DFT results

Calculations on 3R-CuGaO2 (-0.5% biaxial strain in the (10-10) plane) with DFT (PBEsol) (remark: without LO-TO splitting) yield an ω_max(Γ) of 716 cm^-1. In experiments on unstrained CuGaO2 (rhombohedral delafossite, R-3m), the highest zone-centre phonon is 729 cm⁻¹ (Raman spectroscopy).

Calculations on β-cristobalite SiO2 (I-42d) (+1.5% shear strain between [110] and [001]) with PET-OMat-S+D3(BJ) (machine-learned potential) (remark: without LO-TO splitting) yield an ω_max(Γ) of 1082 cm^-1. Measurements on unstrained SiO2 (P42/mnm) find a highest zone-centre phonon of 966.2 cm⁻¹ (Raman).

With DFT (PBEsol), we obtain for tetragonal NbMo3 (P4/mmm) (remark: without LO-TO splitting) an ω_max(Γ) of 260 cm^-1.

Calculations on monoclinic Mg4SbPN6 (Cm) with PET-OMAD-S (machine-learned potential) (remark: without LO-TO splitting) yield an ω_max(Γ) of 928 cm^-1.

Calculations on CaLuZn4 (F-43m) with DFT (PBEsol) (remark: without LO-TO splitting) yield an ω_max(Γ) of 214 cm^-1.

Calculations on LaAg5 (F-43m) with MACE-MPA-0 (machine-learned potential) (remark: without LO-TO splitting) yield an ω_max(Γ) of 195 cm^-1.

Calculations on rhombohedral Pb3Zn2Se2Te3 (R3m) (on the lattice of Hg3Zn2Se2Te3) with r2SCAN meta-GGA (remark: without LO-TO splitting) yield an ω_max(Γ) of 231 cm^-1.

Calculations on tetragonal Sc3Cu2Zn (P4/mmm) (+1% uniaxial strain along [110], other dimensions held) with HSE06 hybrid DFT (remark: without LO-TO splitting) yield an ω_max(Γ) of 236 cm^-1.

Calculations on tetragonal AgInGeSe4 (I-4) with DFT (PBEsol) (remark: without LO-TO splitting) yield an ω_max(Γ) of 270 cm^-1.

With r2SCAN meta-GGA, we obtain for orthorhombic ordered Cs0.5K0.25Rb0.25AuSe (Imm2) (-2% uniaxial strain along [100]) (remark: without LO-TO splitting) an ω_max(Γ) of 229 cm^-1.

Calculations on Ta4W (R-3m) (-1.5% uniaxial strain along [11-20]) with HSE06 hybrid DFT (remark: without LO-TO splitting) yield an ω_max(Γ) of 177 cm^-1.

Calculations on TiPtS2Se2 (P-3m1) (at 4.5 GPa) with HSE06+D3(BJ) (remark: without LO-TO splitting) yield an ω_max(Γ) of 376 cm^-1.